{"formula": "LiFe6P4", "sg": "P-6m2", "xc": "GGA-PBE", "volume [Å³/atom]": 11}
{"formula": "InB5N6", "sg": "P-62m", "case": "at a pressure of 4 GPa", "xc": "r²SCAN+D3(BJ)", "volume [Å³/atom]": 9}
{"formula": "TiW4", "sg": "Fmmm", "case": "-1.6% equibiaxial strain in (001)", "xc": "GGA-PBE", "volume [Å³/atom]": 16}
{"formula": "ordered Ta0.5Nb0.5N", "sg": "P4/mmm", "xc": "r²SCAN", "volume [Å³/atom]": 11}
{"formula": "ordered Hf0.25Ti0.75Si2", "sg": "C222", "case": "-1% equibiaxial strain in (001)", "xc": "GGA-PBEsol", "volume [Å³/atom]": 14}
{"formula": "Cu3Mg2CdSb4", "sg": "P-42m", "case": "at a pressure of 6 GPa", "xc": "GGA-PBEsol", "volume [Å³/atom]": 22}
{"formula": "Cs2PdF6", "sg": "Fm-3m", "case": "under uniaxial strain of +1% in the [111] direction", "expt.": "unstrained Cs2PdF6 (Fm-3m): volume 20.25 Å³/atom (diffraction)", "xc": "r²SCAN", "volume [Å³/atom]": 20}
{"formula": "Ni4N", "sg": "P-43m", "xc": "GGA-PBEsol", "volume [Å³/atom]": 10}
{"formula": "TiSiC2", "sg": "P3m1", "xc": "GGA-PBEsol", "volume [Å³/atom]": 11}
{"formula": "TiN", "case": "+0.75% equibiaxial strain in (110)", "expt.": "unstrained TiN (Fm-3m): volume 9.51 Å³/atom (diffraction)", "xc": "MEAM (force field)", "volume [Å³/atom]": 10}
{"formula": "ScNbO4", "sg": "Cmmm", "case": "under uniaxial strain of +1.5% in the [010] direction", "xc": "GGA-PBE", "volume [Å³/atom]": 12}
{"formula": "ScTaPt2", "sg": "Amm2", "xc": "GGA-PBEsol", "volume [Å³/atom]": 17}